| formula | space group | case | theory | remark | result | lab value |
|---|---|---|---|---|---|---|
| copper phosphide Cu4P | No. 87 | - | SOGGA | - | density of states within about 0.2 eV of the Fermi energy 0.291 states/eV per atom | - |
| V2Cu3Ir3 intermetallic | No. 187 | - | r²SCAN+SOC | - | density of states within about 0.2 eV of the Fermi energy 0.605 states/eV per atom | - |
| TiNbNi2Zn2 intermetallic | No. 164 | +1% uniaxial strain along [1-100] | PBEsol | - | density of states within about 0.2 eV of the Fermi energy 0.433 states/eV per atom; E_strained − E_unstrained 0.942 meV per atom; stress along the uniaxial loading direction (positive for tension) 2.352 GPa | - |
| Cu2Te2S | No. 12 | - | optB86b-vdW | - | density of states within about 0.2 eV of the Fermi energy 0.450 states/eV per atom | - |
| Ga2Se2Te | Immm | - | vdW-DF3-opt2 | doubtful | density of states within about 0.2 eV of the Fermi energy 0.442 states/eV per atom | - |
| Sr2Mn2OTe2F2 | No. 139 | on the lattice of Sr2Mn2OSe2F2 | PBEsol | - | density of states within about 0.2 eV of the Fermi energy 0.203 states/eV per atom; maximum local spin moment 3.532 μ_B | - |
| RhAg2Zn4 intermetallic | No. 139 | - | AM05 | - | density of states within about 0.2 eV of the Fermi energy 0.314 states/eV per atom | - |
| MgScCu | I4mm | - | r²SCAN+rVV10 | - | density of states within about 0.2 eV of the Fermi energy 0.612 states/eV per atom; avg. Fermi velocity v_F 5.475 10⁵ m/s; direction-averaged Drude plasma frequency 5.464 eV; free-carrier plasma energy in the ab plane 5.446 eV; c-axis Drude plasma frequency 5.498 eV; direction-averaged ρλ 9.953 10⁻¹⁶ Ω m² | - |
| W3MoN4 | P-6m2 | - | HISS+SOC | - | density of states within about 0.2 eV of the Fermi energy 0.384 states/eV per atom | - |
| PtTe5 | Cmmm | - | HSE06 | - | density of states within about 0.2 eV of the Fermi energy 0.239 states/eV per atom | - |
| MgTaPt2 | P4/mmm | - | HSE06 | - | density of states within about 0.2 eV of the Fermi energy 0.278 states/eV per atom; avg. Fermi velocity v_F 8.158 10⁵ m/s | - |
| zirconium nickel silicide ZrNi2Si2 | No. 139 | +1.2% biaxial strain in the (001) plane | HSE06 | - | density of states within about 0.2 eV of the Fermi energy 0.346 states/eV per atom; E_strained − E_unstrained 2.446 meV per atom; average of the two in-plane principal stresses (tension taken as positive) 2.480 GPa | - |
| CuHf2Bi3 intermetallic | No. 115 | - | WC | - | density of states within about 0.2 eV of the Fermi energy 0.614 states/eV per atom | - |
| Ca3Pd2 intermetallic | No. 71 | - | r²SCAN | - | density of states within about 0.2 eV of the Fermi energy 0.450 states/eV per atom; direction-averaged Drude plasma frequency 3.944 eV; direction-averaged ρλ 19.50 10⁻¹⁶ Ω m² | - |
| Nb2N | R-3m | at 8 GPa | r²SCAN | - | density of states within about 0.2 eV of the Fermi energy 0.663 states/eV per atom; avg. Fermi velocity v_F 4.169 10⁵ m/s | - |
| LiIr2 intermetallic | No. 227 | - | rMS-RPBEl | - | density of states within about 0.2 eV of the Fermi energy 1.600 states/eV per atom | - |
| V2SiMoC4 | No. 156 | -1.5% biaxial strain in the (0001) plane | LDA | - | density of states within about 0.2 eV of the Fermi energy 0.517 states/eV per atom; E_strained − E_unstrained 4.366 meV per atom; average of the two in-plane principal stresses (tension taken as positive) -4.072 GPa | - |
| AlB2-type ZrB2 | - | - | SOGGA | - | density of states within about 0.2 eV of the Fermi energy 0.102 states/eV per atom | - |
| palladium copper gallium arsenide Pd4CuGaAs | No. 123 | - | optB88-vdW | doubtful | density of states within about 0.2 eV of the Fermi energy 0.491 states/eV per atom | - |
| SrLaPt2Zn2 | P-3m1 | - | HSE06 | doubtful | density of states within about 0.2 eV of the Fermi energy 0.575 states/eV per atom | - |
| HfPtZn2 intermetallic | No. 216 | - | WC | - | density of states within about 0.2 eV of the Fermi energy 0.388 states/eV per atom; avg. Fermi velocity v_F 4.231 10⁵ m/s | - |
| WIr7 intermetallic | No. 225 | - | r²SCAN | - | density of states within about 0.2 eV of the Fermi energy 0.659 states/eV per atom | - |
| zirconium ruthenium iridium silicide ZrRuIrSi2 | No. 119 | - | HISS | - | density of states within about 0.2 eV of the Fermi energy 0.310 states/eV per atom | - |
| Pd | No. 225 | +0.75% biaxial strain in the (111) plane | optB86b-vdW | - | density of states within about 0.2 eV of the Fermi energy 2.261 states/eV per atom; avg. Fermi velocity v_F 2.859 10⁵ m/s; direction-averaged Drude plasma frequency 7.224 eV; free-carrier plasma energy in the ab plane 7.130 eV; c-axis Drude plasma frequency 7.408 eV; direction-averaged ρλ 4.192 10⁻¹⁶ Ω m² | unstrained Pd (Fm-3m): plasma energy 5.46 eV (Drude fit by eye to infrared optical constants), plasma energy 6.5 eV (crystalline, Drude range up to 0.16 eV, damping 0.16 eV, optical) |
| MnP-type WP | - | +4.5% biaxial strain in the (001) plane | PBEsol | - | density of states within about 0.2 eV of the Fermi energy 0.489 states/eV per atom; E_strained − E_unstrained 52.84 meV per atom; average of the two in-plane principal stresses (tension taken as positive) 11.86 GPa | - |
| Ag3CuAl4 intermetallic | No. 123 | - | AM05 | - | density of states within about 0.2 eV of the Fermi energy 0.356 states/eV per atom | - |
| hafnium lead germanide Hf4PbGe | No. 97 | - | LDA | - | density of states within about 0.2 eV of the Fermi energy 0.404 states/eV per atom | - |
| TaO | R-3m | - | PBEsol+SOC | - | density of states within about 0.2 eV of the Fermi energy 0.436 states/eV per atom; avg. Fermi velocity v_F 7.367 10⁵ m/s | - |
| HfPt intermetallic | No. 63 | on the lattice of TiPt | r²SCAN | doubtful: it relaxed to a cell whose proportions differ from the given one's by over 8% | density of states within about 0.2 eV of the Fermi energy 0.285 states/eV per atom; avg. Fermi velocity v_F 4.605 10⁵ m/s; direction-averaged Drude plasma frequency 3.553 eV; direction-averaged ρλ 26.30 10⁻¹⁶ Ω m² | - |
| Hf2CuPd intermetallic | No. 225 | - | LDA | - | density of states within about 0.2 eV of the Fermi energy 0.946 states/eV per atom; avg. Fermi velocity v_F 4.029 10⁵ m/s | - |
| Mg2ScAu intermetallic | No. 216 | - | vdW-DF3-opt1 | - | density of states within about 0.2 eV of the Fermi energy 0.504 states/eV per atom; avg. Fermi velocity v_F 3.855 10⁵ m/s | - |
| PdNi2Al intermetallic | No. 123 | -1.5% uniaxial strain along [001] | r²SCAN+SOC | - | density of states within about 0.2 eV of the Fermi energy 0.617 states/eV per atom; maximum local spin moment 0.420 μ_B; maximum absolute local orbital moment 0.027 μ_B | - |